DFT results

Li2SnO3 (Cmmm, no. 65), under uniaxial strain of +2.4% in the [100] direction, other dimensions fixed / LDA / theoretical min. direct gap: 2.411 eV
Cd5Se2Te3 (I-4m2, no. 119) / HSE06 / theoretical min. direct gap: 1.355 eV
LiC2O2 (C2/m), -1% biaxial strain in the (010) plane / PBEsol / theoretical min. direct gap: 2.474 eV
bct Si (I4/mmm, no. 139), at a pressure of 4 GPa / r2SCAN0 / theoretical min. direct gap: 1.632 eV [lab value: Si (Fd-3m) at ambient pressure: smallest direct gap = 3.5 eV (single crystal, approximate)]
rhombohedral KNbO3, +2% biaxial strain in (11-20), no Poisson relaxation / AM05 / theoretical min. direct gap: 3.187 eV
BaSbO3 (R-3, no. 148), biaxially strained by -0.75% in the (11-20) plane / HSE06 / theoretical min. direct gap: 2.823 eV / E_strain: 1.032 meV per atom / mean biaxial stress (tension positive): -1.591 GPa [lab value: unstrained BaSbO3 (breathing-distorted cubic perovskite, Fm-3m): smallest direct gap = 2.54 eV (powder, 300 K, diffuse reflectance spectroscopy)]
InAl4P2N3 (R3m, no. 160) / MGGAC (remark: doubtful: the gap is so narrow that the bands may be crossed or inverted) / theoretical min. direct gap: 0.074 eV
B1 SrO, +1.6% biaxial strain in (001), no Poisson relaxation / DD-r2SCANH / theoretical min. direct gap: 6.218 eV [lab value: unstrained SrO (NaCl structure, Fm-3m): smallest direct gap = 5.79 eV (2 K, at X)]
LiCdSeI (R3m, no. 160) / evGW0@r2SCAN / theoretical min. direct gap: 2.856 eV
Sc2MgO4 (R3m, no. 160) / PBEsol / theoretical min. direct gap: 3.345 eV
wurtzite InN (P63mc), -4.5% biaxial strain in the (10-10) plane / HSE06 / theoretical min. direct gap: 0.719 eV [lab value: unstrained InN (P63mc): band gap = 0.7 eV (300 K, direct)]
CsAu2RhCl6 (R-3, no. 148) / revTPSS / theoretical min. direct gap: 1.453 eV
Mg2Cd2ZnTe5 (R3m, no. 160) / HSE06 / theoretical min. direct gap: 2.042 eV
Ga5BAs6 (Pmm2, no. 25) / HLE17 / theoretical min. direct gap: 0.669 eV
SrTiO3 (R-3, no. 148) / HSE06 / theoretical min. direct gap: 5.448 eV [lab value: SrTiO3 (perovskite, Pm-3m): smallest direct gap = 3.75 eV (ellipsometry)]
chalcopyrite AgFeSe2 (I-42d) / r²SCAN / theoretical min. direct gap: 0.962 eV
ZrGeO4 (I41/a), -1.5% biaxial strain in the (001) plane / HSE06 / theoretical min. direct gap: 6.233 eV / E_strain: 7.334 meV per atom / mean biaxial stress (tension positive): -7.651 GPa
CdB2GeO6 (R-3, no. 148), in the MgB2GeO6 lattice / HISS / theoretical min. direct gap: 7.927 eV
ScGaAlN3 (I4mm, no. 107), biaxially strained by +1.5% in the (110) plane / r²SCAN / theoretical min. direct gap: 1.254 eV
KNaAsH (P3m1, no. 156) / HSE06 / theoretical min. direct gap: 1.834 eV
In2AlAs2Sb (I-4m2, no. 119) / r²SCAN / theoretical min. direct gap: 0.449 eV
wurtzite AlN (P63mc), -1% uniaxial strain along [0001] / PBEsol+D3(BJ) / theoretical min. direct gap: 4.180 eV [lab value: unstrained AlN (wurtzite, P63mc): band gap = 6.2 eV (300 K, direct)]
Mg2ZnO3 (Immm, no. 71) / DD-RSH-CAM / theoretical min. direct gap: 6.830 eV
KNa2PO3S (Cm, no. 8), biaxially strained by -0.5% in the (001) plane / LDA / theoretical min. direct gap: 4.076 eV